DFT results

Formula, Symmetry, Case, Theory, Remark, Result, measured
MgZnGaAl₃O₈, "R3m, rhombohedral", "+1.6% biaxial strain in (0001), no Poisson relaxation", HSE06@PBE, -, theoretical energy band gap 5.51 eV, -
Sr2PbSnF8, P4mm, -, PBE+D3(BJ), -, theoretical energy band gap 3.42 eV, -
ordered In₀.₇₅Ga₀.₂₅P, "P-43m, cubic", -, DFT-PBE, -, minimum optical phonon frequency ω_min at the Γ point (imaginary modes negative) 66.64 1/cm, -
cubic dicopper selenide, -, -, DFT-r2SCAN, -, a-axis length 5.779 Å; D_calc 7.090 g/cm^3; mean nearest-neighbor separation 2.503 Å, "a = 5.85 Å (berzelianite (cubic)), density = 7.1 g/cm³ (α)"
VTaNbC₃, "P3m1, trigonal", -, MS2, doubtful: it includes the strain energy of another functional's geometry, ΔEf -0.50 eV/atom, -
Ba2ZrTiO6, Pmm2, -1.5% biaxial strain in the (001) plane, DFT-PBEsol, doubtful: it includes the strain energy of another functional's geometry, E_strained − E_unstrained -2.699 meV atom⁻¹, -
strontium hafnium oxide, "P4mm, tetragonal", -, PET-OMat-S (machine-learned potential), -, V/N 14.2 A^3/atom, -
stannite Cu₂ZnGeTe₄, -, [001] axis strained uniaxially by +1.5%, DFT-PBEsol, -, average transverse strain -0.560 %, -
ordered GeS₀.₂₅Se₀.₇₅, "Pm, monoclinic", at 8 GPa, LDA (VWN), -, theoretical energy band gap 0.00 eV, "GeS0.25Se0.75 (alloy, Pnma): band gap = 1.27 eV (nanostructure, diffuse reflectance)"
FePtNi₂, "P-3m1, trigonal", -, PET-OMat-S (machine-learned potential), without LO-TO splitting, highest optical phonon frequency at Γ 292 1/cm, -
BaSr₂Ti₃O₉, "P4/mmm, tetragonal", "+1.6% biaxial strain in (001), no Poisson relaxation", HSE03, -, theoretical energy band gap 2.81 eV, -
BeFeCo2, P4/mmm, -, PET-OMat-S (machine-learned potential), -, minimum optical phonon frequency ω_min at the Γ point (imaginary modes negative) 152.4 1/cm, -
InAl₂GaO₆, "R3, rhombohedral", -, PBE+D3, -, electron band mass 0.30 m_e, -
CaAl2Si2-type BaCd2As2, P-3m1, -, DFT-r2SCAN, -, minimum optical phonon frequency ω_min at the Γ point (imaginary modes negative) 57.14 1/cm, -
hexagonal Ni₂In, -, -, DFT-PBEsol, -, V/N 13.5 A^3/atom, volume = 12.97 Å³/atom (diffraction)
beta-copper monochloride, -, -, PBE+D3(BJ), -, theoretical energy band gap 0.64 eV, CuCl (F-43m): band gap = 3.35 eV (bulk)